r2SCAN run on trigonal LaCoMnO6 (P312) finished: mean atomic volume = 11.9 Å³ per atom
r2SCAN run on tetragonal CoMnSe2 (I-42d) finished: density = 4.92 g/cc, energy relative to the most stable decomposition products = 5 meV/atom, cohesion energy = 3.87 eV atom⁻¹
r2SCAN run on tetragonal CaMnSi (P4/nmm) finished: in-plane strain for the best match to the Fe(001) substrate without symmetry breaking = 3.4 %, minimum coincidence cell area A_min on Fe(001) (misfit ≤ 2%) = 140 Å², misfit strain for the best simple symmetry-preserving match to Fe(001) = 3.4 %, epitaxial strain on Fe(001) (best simple match) = 3.4 %
r2SCAN+U run on rhombohedral FeCrO3 (R32) finished: calculated lowest direct bandgap = 2.07 eV [observed: FeCrO3 (alloy, R-3c): band gap = 1.67 eV (diffuse reflectance at room temperature)]
r2SCAN+rVV10 run on La3Mn4As3O4 (P4/mmm) finished: density = 5.88 g/cc, energy relative to the most stable decomposition products = 97 meV/atom, cohesion energy = 5.45 eV atom⁻¹
r2SCAN run on hexagonal La2Co2Br (P-6m2) finished: mean atomic volume = 24.9 Å³ per atom
r2SCAN run on tetragonal NaMn2GaO4 (I-4) finished: E_f = -1.94 eV atom⁻¹
r2SCAN run on trigonal LaMnFeO6 (P312) finished: maximum local magnetic moment = 2.42 μ_B, magnetization = 0.00 T, min(E_non-FM) − EFM = -97 meV per magnetic atom
HSE06 run on monoclinic Li2HfO3 (C2/c) finished: calculated lowest direct bandgap = 6.10 eV
PBE+U run on rock-salt MnO (Fm-3m) finished: density = 5.14 g/cc [observed: density = 5.37 g/cm³ (cubic, 298 K)]
r2SCAN run on Mn2Co13Be3Si2 (I4/mmm) finished: magnetic moment per atom = 1.24 μB/atom
r2SCAN run on CsSrAs (P4/nmm) finished: density = 3.94 g/cc, cohesion energy = 2.79 eV atom⁻¹
r2SCAN run on monoclinic LaCoO(BO3) (Pm) finished: density = 5.36 g/cc, energy relative to the most stable decomposition products = 171 meV/atom, cohesion energy = 6.30 eV atom⁻¹, DOS at the Fermi level = 0.15 per eV per atom
r2SCAN run on tetragonal Mn4Ni5Be (P4/mmm) finished: mean atomic volume = 11.2 Å³ per atom
r2SCAN+U run on tetragonal NaFeO2 (I-42d) finished: maximum local magnetic moment = 3.70 μ_B, magnetization = 0.00 T, min(E_non-FM) − EFM = -281 meV per magnetic atom [observed: NaFeO2 (R-3m): saturation moment per atom = 1.25 μB (in a saturating field, pulsed-field magnetization to 25 T); NaFeO2 (β, Pna21): ordered moment = 4.2 μB (for Fe, 290 K)]
r2SCAN run on tetragonal LaYMn2Si2 (P4mm) finished: maximum local magnetic moment = 3.60 μ_B, magnetization = 0.00 T, magnitude of the spin polarisation P at the Fermi energy = 0.0 %, min(E_non-FM) − EFM = -186.5 meV per magnetic atom
r2SCAN+U run on rhombohedral CrVO3 (R3m) finished: mean atomic volume = 10.4 Å³ per atom
PBE run on KMnSb (P4/nmm) finished: mean atomic volume = 29.3 Å³ per atom [observed: volume = 29.00 Å³/atom (diffraction)]
HSE06 run on tetragonal BaSr2GaO4F (I4/mcm) finished: calculated lowest direct bandgap = 5.87 eV
r2SCAN run on tetragonal CaMgMn2Si2 (P4mm) finished: density = 3.39 g/cc, energy relative to the most stable decomposition products = 58 meV/atom, cohesion energy = 3.63 eV atom⁻¹, DOS at the Fermi level = 0.22 per eV per atom
r2SCAN run on BaFeON (P21) finished: minimum coincidence cell area A_min on Fe(001) (misfit ≤ 2%) = 131 Å², epitaxial strain on Fe(001) (best simple match) = 6.0 %
r2SCAN run on cubic Fe2TiSi (Fm-3m) finished: magnetic moment per atom = 0.00 μB/atom
r2SCAN+U run on KMnCl2 (P4/mmm) finished: density = 2.55 g/cc, energy relative to the most stable decomposition products = 240 meV/atom
r2SCAN run on cubic LaAlO3 finished: electronic contribution to the dielectric constant from r2SCAN = 4.45 [observed: LaAlO3 (phase not stated): electronic permittivity = 4]